Mg7Pb (#187); r²SCAN; mean atomic volume: 23 Å^3/atom
MnPd (#123), biaxial ε∥ = +2%, (001) plane; GGA-PBEsol (remark: not the ground state); mean atomic volume: 14 Å^3/atom [experimental value: unstrained MnPd (P4/mmm): volume = 14.84 Å³/atom (diffraction)]
Hg2Zn3S2Se3 (#44); GGA-PBEsol; mean atomic volume: 23 Å^3/atom
MoPt5 (#189); r2SCAN-L; mean atomic volume: 16 Å^3/atom
SrCaSn2O6 (#123); AM05; mean atomic volume: 13 Å^3/atom
Ga7N3As3Sb (Imm2); GGA-PBEsol; mean atomic volume: 18 Å^3/atom
K2SrMnV2O8 (P-3m1); HSE; mean atomic volume: 14 Å^3/atom
Fe7Si2O12 (#15); HISS; mean atomic volume: 10 Å^3/atom
gadolinium pyrosilicate (#12); MS1; mean atomic volume: 14 Å^3/atom [experimental value: Gd2Si2O7 (P-1): volume = 12.29 Å³/atom (diffraction)]
thortveitite-type lutetium pyrosilicate, external pressure of 1.5 GPa; r2SCAN+D3(BJ)-ATM; mean atomic volume: 12 Å^3/atom [experimental value: Lu2Si2O7 (C2/m) at ambient pressure: volume = 12.51 Å³/atom (293 K, diffraction)]
FePt4Ni2Pd (#6); SevenNet-0 (machine-learned potential); mean atomic volume: 14 Å^3/atom
NaLiRu2S6 (C2); r²SCAN; mean atomic volume: 19 Å^3/atom
Cu2CdS4 (#88); r²SCAN; mean atomic volume: 18 Å^3/atom
KAu2P (#122), biaxial ε∥ = +1.5%, (001) plane; HSE (remark: doubtful); mean atomic volume: 32 Å^3/atom
C14H18Br2At2N2 (#2), +1.5% axial strain in the [100] direction; PET-MAD-S 1.6 (machine-learned potential); mean atomic volume: 14 Å^3/atom
Ga2Al5P7 (#160), -2% axial strain in the [11-20] direction; r²SCAN; mean atomic volume: 20 Å^3/atom
Cr6IrRh (#200), biaxial ε∥ = -1%, (001) plane; GGA-PBEsol; mean atomic volume: 12 Å^3/atom
radium oxide (#194); r²SCAN; mean atomic volume: 23 Å^3/atom
Ba2Sc2S5 (#46); PET-OMAD-S (machine-learned potential); mean atomic volume: 27 Å^3/atom
NpSn3 (#123); MS1; mean atomic volume: 24 Å^3/atom [experimental value: NpSn3 (Pm-3m): volume = 24.77 Å³/atom (diffraction)]
Pd8Al (I4/mmm); GGA-PBEsol; mean atomic volume: 14 Å^3/atom
Cu2InAlO4 (#10), external pressure of 4.5 GPa; PBEsol+D3(BJ); mean atomic volume: 11 Å^3/atom
Ag8Al (#139); PET-OMat-S (machine-learned potential); mean atomic volume: 17 Å^3/atom
titanium (#166), +0.8% axial strain in the [1-100] direction; PET-OMAD-S (machine-learned potential); mean atomic volume: 17 Å^3/atom [experimental value: unstrained Ti (P63/mmc): volume = 17.66 Å³/atom (diffraction)]
C14F8S2 (#14); DFT-LDA (remark: doubtful: it relaxed to a cell whose proportions differ from the given one's by over 8%); mean atomic volume: 12 Å^3/atom
PbGeSe2 (#166); GGA-PBEsol; mean atomic volume: 25 Å^3/atom
TaMo3 (#71); EAM (force field); mean atomic volume: 16 Å^3/atom
MgCuO2 (#107); HSE06+D3(BJ) (remark: doubtful); mean atomic volume: 13 Å^3/atom
ZrCoGe (#62); MACE-MPA-0 (machine-learned potential); mean atomic volume: 16 Å^3/atom
NbMo2S4 (#12); GGA-PBEsol; mean atomic volume: 16 Å^3/atom
Ta8Nb3 (#12), external pressure of 3 GPa; CHGNet 0.3.0 (machine-learned potential); mean atomic volume: 18 Å^3/atom
Ta4CuAgGa2 (#6); GGA-PBEsol; mean atomic volume: 16 Å^3/atom